First-principles data

1. Fe3AlSi (#221): PET-OMat-S (machine-learned potential) volume 14 Å³/atom
2. Pd2InGe (Pmn21): DFT-r2SCAN volume 18 Å³/atom
3. Mn2FeTe3 (#167), under an applied pressure of 8 GPa: DFT-PBEsol (remark: doubtful) volume 16 Å³/atom
4. ordered Ga0.5Al0.5As (#156): DFT (LDA) volume 22 Å³/atom
5. purple plague (AuAl2): rSCAN volume 18 Å³/atom; vs observed: volume = 18.00 Å³/atom (diffraction)
6. MnSnTa2O8 (C2/m): PET-OMat-S (machine-learned potential) volume 15 Å³/atom
7. WMo2S4Se2 (#8), +1.5% uniaxial strain parallel to [010]: PET-OMat-S+D3(BJ) (machine-learned potential) volume 18 Å³/atom
8. CaSnO2Se (Amm2), at 10 GPa: PET-OMat-S+D3(BJ) (machine-learned potential) volume 16 Å³/atom
9. Li4Cl3Br (C2/m), -2.4% biaxial strain in the (010) plane: PET-OMat-S+D3(BJ) (machine-learned potential) volume 16 Å³/atom
10. HfZr3C2N2 (Cm), -0.75% biaxial strain in the (100) plane: DFT-PBE volume 12 Å³/atom
11. Chevrel-phase LiMo6Se8 (R-3), -1.5% biaxial strain in the (0001) plane: PET-MAD-S 1.6 (machine-learned potential) volume 21 Å³/atom
12. CdB2HfO6 (#148), +0.8% equibiaxial strain in (0001): MACE-MPA-0 (machine-learned potential) volume 11 Å³/atom